PbMg2ZnTe4 in Pmm2 by MS1 => theoretical smallest direct gap 1.943 eV
NaLiB₂C₂ in #187, uniaxial strain ε = +3% along [0001] by PBEsol => theoretical smallest direct gap 0.500 eV
BaMoO4 in I41/a, at 16 GPa by DD-RSH-CAM => theoretical smallest direct gap 7.042 eV; vs experiment: BaMoO4 (scheelite, I41/a) at ambient pressure: optical gap = 4.47 eV (powder, ball-milled 30 min at 850 rpm, crystallite size 27 nm, UV-Vis absorption)
C₂H₁₂Ga₂N₂ in #14, at 8 GPa by DSH => theoretical smallest direct gap 6.869 eV
NaBrF in I4/mmm by HSE06 => theoretical smallest direct gap 2.485 eV, hole mass (harmonic mean over directions) 1.152 m_e
cadmium metasilicate in #51 by HSE06 => theoretical smallest direct gap 3.734 eV; vs experiment: CdSiO3 (P21/c): band gap = 5.1 eV (powder, 10 K, synchrotron UV-VUV luminescence excitation edge)
trisilver arsenate in #161 by GW (G0W0 from HSE06) => theoretical smallest direct gap 1.947 eV; vs experiment: Ag3AsO4 (P-43n): band gap = 1.55 eV (powder, diffuse reflectance)
TlNbF₈ in #38 by HSE06 => theoretical smallest direct gap 4.291 eV, median energy of the optical transitions 11.99 eV